Calculated properties

| crystal | symmetry | case | observed | functional | remark | result |
|---|---|---|---|---|---|---|
| NbHfCN | #160 | -1.5% [0001] uniaxial strain | - | RPBE | - | density of states within about 0.2 eV of the Fermi level 0.345 states/eV per atom; mean Fermi velocity 6.456 10⁵ m/s; energy relative to the unstrained cell 3.240 meV/atom; uniaxial stress, positive in tension -5.645 GPa |
| GeSi3O8 | #71 | (010)-plane biaxial strain: +3% | - | DFT-r2SCAN | without LO-TO splitting | top optical phonon 889 cm⁻¹ |
| HfSi7C8 | #156 | - | - | B3LYP | - | computed band gap 2.32 eV |
| Ir2CoGeSi4 | #6 | pressurized to 12 GPa | - | PET-OMat-S (machine-learned potential) | - | volume 13.6 Å³ per atom |
| VK2Si3O9 | #146 | - | - | PBE+U | - | volume 14.8 Å³ per atom |
| Sc5B2N7 | #160 | - | - | PET-OMat-S (machine-learned potential) | without LO-TO splitting | top optical phonon 1088 cm⁻¹ |
| Zr2CaPbO6 | #121 | - | - | MS2 | doubtful | mean electron mass 0.44 electron masses |
| Al4ZnNiMn2 | #47 | (001)-plane biaxial strain: -1.5% | - | DFT-PBE | - | lattice constant a 2.766 Å; lattice constant b 5.528 Å; lattice constant c 6.948 Å; density 5.344 g/cm³; mean distance to the nearest neighbour 2.592 Å; shortest distance from Mn to its first shell of neighbours 2.569 Å |
| TiHfPb2O6 | #123 | - | - | WC | doubtful | hole mass (harmonic mean over directions) 0.448 m_e |
| SnBr4 | #14 | sheared by +0.75% between the [010] and [001] axes | - | r²SCAN+D3(BJ) | - | mean distance to the nearest neighbour 2.455 Å; shortest distance from Sn to its first shell of neighbours 2.452 Å; longest distance from Sn to its first shell of neighbours 2.458 Å |
| AgGdGe | #189 | (0001)-plane biaxial strain: -0.8% | - | DFT-PBEsol | - | strain normal to the (0001) plane 0.684 % |
| Sn2PbSrO6 | #38 | +1.5% [010] uniaxial strain | - | DFT-PBE | - | computed band gap 1.33 eV |
| rutile WO2 | P42/mnm | - | WO2 (P21/c): volume 11.09 Å³/atom (diffraction) | DFT-PBEsol | - | volume 11.0 Å³ per atom |
| Mo2AlAgO8 | #3 | - | - | DFT-r2SCAN | - | computed band gap 1.15 eV |
| β1-Ni3Si | - | (001)-plane biaxial strain: -1% | - | DFT-PBEsol | without LO-TO splitting | top optical phonon 347 cm⁻¹ |
| Sn2ZnMgO6 | #146 | - | - | MACE-MPA-0 (machine-learned potential) | without LO-TO splitting | top optical phonon 596 cm⁻¹ |
| AlInSc3N5 | #8 | - | - | SevenNet-l3i5+D3(BJ) (machine-learned potential) | - | bulk modulus 209 GPa |
| TiSSe | P3m1 | on the lattice of HfSSe | - | PBE+D3(BJ) | - | bulk modulus 14 GPa |
| GaInO3 | #8 | - | - | DFT-PBE | doubtful | hole mass (harmonic mean over directions) 3.218 m_e |
| BN | #194 | (0001)-plane biaxial strain: +3.6% | unstrained BN (hexagonal, P63/mmc): band gap 6.5 eV (approximate value) | GW (G₀W₀@PBEsol) | - | computed band gap 4.84 eV |
| Pb3S2Se | #164 | - | - | AM05 | - | lowest optical phonon at the zone centre (negative if imaginary) 48.75 cm⁻¹ |
| LiCH3S3 | #33 | - | - | r²SCAN+D3(BJ) | - | volume 18.0 Å³ per atom |
| Ti2Hf2CN3 | #8 | +1.6% (001) biaxial strain, out-of-plane dimension fixed | - | DFT-PBEsol | - | density of states within about 0.2 eV of the Fermi level 0.371 states/eV per atom |
| Co2Ru2NbTa | #44 | -1% [010] uniaxial strain | - | DFT-PBEsol | - | volume 13.7 Å³ per atom |